According to DFT (PBEsol), ordered In₀.₅Ga₀.₅Sb (space group P3m1, No. 156) (-3.6% biaxial strain in the (10-10) plane) has an average volume per atom of 30 Å³/atom.

At the PBE+U level, LiCo2OF3 (space group R3m) shows an average volume per atom of 11 Å³/atom.

Experimentally, unstrained As2NaSn2 (R-3m) has a volume of 25.55 Å³/atom (diffraction). At the DFT (PBEsol) level, As₂NaSn₂ (space group R3̄m, No. 166) (-1.5% biaxial strain in the (0001) plane) shows an average volume per atom of 25 Å³/atom.

Experiment gives unstrained Na2Si2O5 (P21/c) a volume of 13.64 Å³/atom (diffraction). According to MACE-MPA-0+D3(BJ) (machine-learned potential), Na2Si2O5 (space group P4/mmm) (+1% biaxial strain in the (100) plane) has an average volume per atom of 10 Å³/atom.

At the SevenNet-0 (machine-learned potential) level, TaTi2C2Si (space group P-6m2) (+1.6% uniaxial strain along [11-20]) shows an average volume per atom of 12 Å³/atom.

At the DFT (PBEsol) level, Mo₂W (space group P3̄m1, No. 164) (+1% biaxial strain in the (0001) plane) shows an average volume per atom of 16 Å³/atom.

Experimentally, SiC (24-layer polytype, R3m) has a volume of 10.37 Å³/atom (diffraction). According to DFT (PBE), SiC (space group Imm2) has an average volume per atom of 11 Å³/atom.

At the GFN1-xTB (tight binding) level, HfGeSi4N8 (space group Pm) shows an average volume per atom of 12 Å³/atom.

According to PET-OMAD-S (machine-learned potential), CHf₃N₂ (space group C2/m, No. 12) (C2/m order with 39% unlike pairs) has an average volume per atom of 12 Å³/atom.

According to DFT (PBE), CN₄Nb₃Ta₂ (space group P3m1, No. 156) has an average volume per atom of 11 Å³/atom.

According to PET-OMAD-S (machine-learned potential), CoNiGeSi (space group Pmc21) has an average volume per atom of 12 Å³/atom.

As measured, AsB (F-43m) has a volume of 13.63 Å³/atom (diffraction). According to rev-vdW-DF2, AsB (space group P6₃/mmc, No. 194) has an average volume per atom of 18 Å³/atom.